Simulation summary

FeGe₂ [I4/mcm, tetragonal], zinc dopant on an iron site (Zn_Fe), 1-in-8 replacement | PBEsol+DMFT | max. long-lived d moment (PM state) 1.104 μB | largest equal-time local magnetic moment of any d shell 1.969 μB
ordered As₂S₁.₅Te₁.₅ [Cm, monoclinic] | rev-vdW-DF2 | mean interlayer distance 9.344 Å
2H-CuAlO₂ [P6₃/mmc, hexagonal], arsenic dopant on an aluminum site (As_Al), 1-in-8 replacement | DFT-HSE06 | energy of substitution 7.7 eV
Co₂Pt₃Cu₇ [Cmmm, orthorhombic] | EAM (force field) | transverse sound velocity v_t of the polycrystalline aggregate 1.979 km s⁻¹ | Debye temperature derived from elastic moduli 290.4 K
Sr2CN2F2 [P-3m1], (11-20) surface, 6.0 Å film | DFT-HSE06 | electron affinity χ 1.0 eV
Sn₂SSe₂Te [Imm2, orthorhombic] | DFT-r2SCAN | electronic density of states near the Fermi level (within about 0.4 eV) 0.147 states/eV per atom | G_H 20.24 GPa | polycrystalline Young's modulus (Hill) 51.03 GPa | polycrystalline Poisson's ratio ν (Hill average) 0.261 | speed of sound (longitudinal, polycrystalline) 3.384 km s⁻¹ | transverse sound velocity v_t of the polycrystalline aggregate 1.926 km s⁻¹
Ca4Al3Si [Pmm2], neutral Al interstitial, 32-atom cell, from the pure elements | SevenNet-0 (machine-learned potential) | formation enthalpy 0.2 eV
LaPd₄Sn₂ [P4₂/mnm, tetragonal] | DFT-r2SCAN | heat of formation -0.7 eV atom⁻¹
YAu6Al [C2/m], neutral Al vacancy, 32-atom cell, from the pure elements | DFT-HSE06 (remark: doubtful: it includes the strain energy of another functional's geometry) | formation enthalpy 1.5 eV
In₂GaAlS₆ [C2/c, monoclinic] | DFT-HSE06 | volume 23 A^3/atom
Na₃PS₄ [Pmn2₁, orthorhombic] | DFT (LDA) | calculated band-gap energy 2.6 eV; vs experimental value: Na3PS4 (P-421c): band gap = 4.05 eV (powder, UV-vis diffuse reflectance)
NiAu₄Ag [P4/mmm, tetragonal] | EAM (force field) (remark: without LO-TO splitting) | highest-frequency Γ mode without LO–TO splitting 192 cm⁻¹
MgRuIrGe [F-43m, cubic], (1 1 0) slab, 6.4 Å thick layer | WC | electronic density of states near the Fermi level (within about 0.2 eV) 0.886 states/eV per atom
ReFeP [Pnma, orthorhombic], (0 1 0) slab, 7.5 Å thick layer | DFT-PBEsol | surface energy 3.2 J/m2
CaCuBi [P4/nmm], Sn substituting for Bi, 1 in 8 | DFT-PBEsol | electronic density of states near the Fermi level (within about 0.4 eV) 0.189 states/eV per atom
ScCuGe [P-62m, hexagonal], (10-10) slab, 22.3 Å thick layer | vdW-DF (remark: doubtful: it includes the strain energy of another functional's geometry) | surface energy 1.6 J/m2
Pb₄SnSTe₄ [Cm, monoclinic] | DFT (LDA) (remark: doubtful) | harmonic average of the effective mass of holes over crystal directions 0.077 mₑ
AgZn₄ [I4/m, tetragonal] | SevenNet-0 (machine-learned potential) | elastic stiffness constant C11 85.67 GPa | elastic stiffness constant C12 72.58 GPa | elastic stiffness constant C13 71.25 GPa | elastic stiffness constant C33 88.64 GPa | elastic stiffness constant C44 -2.64 GPa
Cu₂ZnSiSSe₃ [Cm, monoclinic], (0 1 0) slab, 7.7 Å thick layer | DFT-r2SCAN | electron affinity χ 3.9 eV
Au5Sn [R32], Lu substituting for Au (next to 10 Au and 2 Sn), 1 in 20 | DFT-r2SCAN | electronic density of states near the Fermi level (within about 0.4 eV) 0.305 states/eV per atom
Mo₂SSeTe₂ [Pm, monoclinic], neutral sulfur on the molybdenum site (S_Mo) (next to 1 S, 1 Se and 4 Te), cell size N_atoms = 36 | DFT (LDA) | total magnetic moment per cell 0.000 μB | maximum atom-resolved spin moment 0.000 μB
InGaPSb [I2₁2₁2₁, orthorhombic], neutral phosphorus on the gallium site (P_Ga), 32 atoms per supercell, pure elements as reference | DFT-r2SCAN | formation enthalpy 2.3 eV
Li2MnTeO6 [C2], (100) surface, 4.7 Å film | HISS (remark: doubtful: it includes the strain energy of another functional's geometry) | surface energy 1.0 J/m2
Sr2RuGa [R3m], neutral Sr vacancy (site 1 of 2), 28-atom cell | DFT-r2SCAN | average nearest-neighbor outward relaxation at the defect site -0.011 Å | maximum host-atom displacement 0.089 Å
Ca2RhIr3Sn4 [C222], Pb substituting for Sn (site 2 of 3), 1 in 12 | BEEF-vdW | electronic density of states near the Fermi level (within about 0.4 eV) 0.510 states/eV per atom
Zr2Ir3PtSi4 [C222], Hf substituting for Zr, 1 in 6 | DFT-PBEsol | energy of substitution 0.4 eV
LaPdCd [P-62m, hexagonal], (10-10) slab, 6.6 Å thick layer | DFT-HSE06 | electronic density of states near the Fermi level (within about 0.2 eV) 0.616 states/eV per atom
NbRh [P4/mmm, tetragonal], tantalum dopant on a rhodium site (Ta_Rh), 1-in-16 replacement | DFT-HSE06 (remark: doubtful) | energy of substitution 1.3 eV
LaRu2Si2N [I4/mmm], (100) surface, 4.1 Å film | r²SCAN+SOC | surface energy 2.0 J/m2
SrCuGaN [P4/nmm, tetragonal], (1 0 0) slab, 11.2 Å thick layer | DFT-HSE06 | electronic density of states near the Fermi level (within about 0.2 eV) 0.194 states/eV per atom
Mg₄PdAl [I422, tetragonal] | MACE-MPA-0 (machine-learned potential) (remark: without LO-TO splitting) | highest-frequency Γ mode without LO–TO splitting 305 cm⁻¹
Ta₃Se₄ [P6₃/m, hexagonal] | DFT-HSE06 | electronic density of states near the Fermi level (within about 0.4 eV) 0.247 states/eV per atom